{"compound": "vanadium monotelluride", "space_group": "Cmcm, no. 63", "system": "+1% (001) biaxial strain", "method": "HSE06 hybrid DFT", "calculated band-gap energy [eV]": 0.28}
{"compound": "IrRhPt4Al8", "space_group": "P2/m", "method": "HSE06 hybrid DFT", "cell volume per atom [A^3/atom]": 15.0}
{"compound": "CaLa₂Ag₆", "space_group": "P6/mmm, no. 191", "system": "-0.8% uniaxial deformation along [112̄0]", "method": "r2SCAN meta-GGA", "density of states N(E) averaged over approximately E_F ± 0.2 eV [states/eV per atom]": 0.717, "ΔE vs. the undeformed cell [meV/atom]": 0.112, "tension-positive uniaxial stress [GPa]": -0.260}
{"compound": "K5AgO2Se", "space_group": "P4/mmm", "system": "+2% uniaxial strain along [001], other dimensions held", "method": "PBEsol+D3", "remark": "doubtful", "hole conductivity effective mass (directional harmonic mean) [m_e]": 2.295}
{"compound": "SrSbS₄", "space_group": "P1̄, no. 2", "method": "r2SCANh", "calculated band-gap energy [eV]": 1.76}
{"compound": "MgGaF₅", "space_group": "C2/c, no. 15", "method": "HSE06 hybrid DFT", "calculated direct gap E_g,dir [eV]": 7.775, "hole conductivity effective mass (directional harmonic mean) [m_e]": 3.631}
{"compound": "Ba3NbFe2S9", "space_group": "P-3m1", "system": "at 0.5 GPa", "method": "OFR2", "density of states N(E) averaged over approximately E_F ± 0.4 eV [states/eV per atom]": 0.553, "spin polarization near E_F [%]": -33.70, "maximum site-projected spin moment [Bohr magnetons]": 3.087}
{"compound": "Ca2LaNbO6", "space_group": "P21/c", "method": "GGA-PBEsol", "cell volume per atom [A^3/atom]": 13.7}
{"compound": "Na₃BrI₂", "space_group": "Cc, no. 9", "system": "P1 ordering, 56% unlike pairs", "method": "PBEsol+D3(BJ)", "remark": "doubtful: it includes the strain energy of another functional's geometry", "total energy with respect to the Imm2-ordered phase [meV/atom]": -0.743}
{"compound": "Na2IrF6", "space_group": "P-31m", "system": "at 15 GPa", "method": "r2SCAN meta-GGA", "⟨d_NN⟩ [angstrom]": 1.957, "smallest first-neighbour distance of iridium [angstrom]": 1.916, "distance from Ir to its farthest first-shell neighbor [angstrom]": 1.916}
{"compound": "Mn₂NiSn", "space_group": "P4/mmm, no. 123", "method": "r2SCAN meta-GGA", "remark": "without LO-TO splitting", "highest Γ-point phonon frequency [cm-1]": 262}
{"compound": "V2Nb2C3", "space_group": "C2/m", "method": "GAM", "density of states N(E) averaged over approximately E_F ± 0.2 eV [states/eV per atom]": 0.478}
{"compound": "LiRuO₃", "space_group": "P2₁/c, no. 14", "method": "GGA-PBEsol", "remark": "doubtful", "maximum site-projected spin moment [Bohr magnetons]": 0.000}
{"compound": "GaBr2I", "space_group": "C2/m", "method": "rev-vdW-DF2", "cell volume per atom [A^3/atom]": 37.1}
{"compound": "Mn₅Ge", "space_group": "R32, no. 155", "method": "GGA-PBEsol", "remark": "not the ground state", "bulk modulus B [GPa]": 241}
{"compound": "ordered Mg₀.₂₅Hg₀.₂₅Zn₀.₅Te₀.₂₅Se₀.₇₅", "space_group": "Cm, no. 8", "system": "-1.5% (001) biaxial strain", "method": "GGA-PBEsol", "m_e* [m_e]": 0.09}
{"compound": "CuInSbTe₄", "space_group": "Imma, no. 74", "method": "r2SCAN+D4", "cell volume per atom [A^3/atom]": 30.3}
{"compound": "CaLaPTe", "space_group": "R3m, no. 160", "method": "HSE12", "m_e* [m_e]": 0.36}
{"compound": "ScIn₃S₆", "space_group": "R32, no. 155", "system": "R32 ordering, 50% unlike pairs", "method": "HSE12s", "calculated band-gap energy [eV]": 2.22}
{"compound": "LaYSbBi", "space_group": "R3m, no. 160", "method": "GGA-PBEsol", "density of states N(E) averaged over approximately E_F ± 0.2 eV [states/eV per atom]": 0.164, "⟨v_F⟩ [10⁵ m/s]": 6.055, "arithmetic mean of the Voigt and Reuss shear moduli [GPa]": 31.49, "polycrystalline Young's modulus (Hill) [GPa]": 80.13, "C11 [GPa]": 99.12, "C12 [GPa]": 30.88}
{"compound": "Ge₃Te₄", "space_group": "R3̄m, no. 166", "system": "under 1 GPa", "method": "rev-vdW-DF2", "remark": "doubtful", "density of states N(E) averaged over approximately E_F ± 0.2 eV [states/eV per atom]": 0.553}
{"compound": "ZrHf₂SiC₄", "space_group": "R3m, no. 160", "method": "HSE06 hybrid DFT", "calculated band-gap energy [eV]": 0.00}
{"compound": "manganese silicon telluride", "space_group": "P3̄1c, no. 163", "system": "under 3 GPa", "method": "r2SCAN meta-GGA", "remark": "not the ground state", "density of states N(E) averaged over approximately E_F ± 0.4 eV [states/eV per atom]": 0.410, "spin polarization near E_F [%]": 11.94, "maximum site-projected spin moment [Bohr magnetons]": 3.935, "experiment": "Mn3Si2Te6 (P-31c) at ambient pressure: ordered moment = 4.2 μB (single crystal, for Mn, 4 K, single-crystal neutron diffraction)"}
{"compound": "C₆H₁₈Cl₄P₂Si", "space_group": "P2₁/c, no. 14", "system": "under 0.5 GPa", "method": "RS-DDH", "calculated band-gap energy [eV]": 7.12}
{"compound": "PbH3F", "space_group": "Pnma", "method": "rVV10", "hole conductivity effective mass (directional harmonic mean) [m_e]": 1.177, "arithmetic mean of the Voigt and Reuss shear moduli [GPa]": 3.59, "polycrystalline Young's modulus (Hill) [GPa]": 9.76, "Poisson's ratio ν_H in the Hill approximation": 0.359}
{"compound": "Ti₆W₅Al", "space_group": "Immm, no. 71", "method": "GGA-PBEsol", "cell volume per atom [A^3/atom]": 15.6}
{"compound": "ordered LiCl₀.₅I₀.₂₅Br₀.₂₅", "space_group": "I4̄, no. 82", "method": "HSE06 hybrid DFT", "calculated direct gap E_g,dir [eV]": 5.839}
{"compound": "Ag₃TlHfS₄", "space_group": "P4̄3m, no. 215", "method": "GGA-PBEsol", "remark": "without LO-TO splitting", "highest Γ-point phonon frequency [cm-1]": 392}
{"compound": "C3H3IN2O3", "space_group": "P21/m", "system": "at 3 GPa", "method": "HSE06+D3(BJ)", "remark": "without LO-TO splitting", "highest Γ-point phonon frequency [cm-1]": 3247}
{"compound": "chalcopyrite cadmium germanium arsenide", "system": "-3.6% (100) biaxial strain", "method": "B3LYP", "calculated band-gap energy [eV]": 0.73, "experiment": "unstrained CdGeAs2 (I-42d): band gap = 0.53 eV (0 K)"}
{"compound": "Nb4N3", "space_group": "R-3m", "method": "PET-MAD-S 1.6 (machine-learned potential)", "cell volume per atom [A^3/atom]": 12.1}
{"compound": "Mo₄Ru₆CoNi", "space_group": "Cm, no. 8", "system": "-1.5% uniaxial deformation along [001]", "method": "r2SCAN meta-GGA", "density of states N(E) averaged over approximately E_F ± 0.4 eV [states/eV per atom]": 0.985, "ΔE vs. the undeformed cell [meV/atom]": 2.962, "tension-positive uniaxial stress [GPa]": -4.511}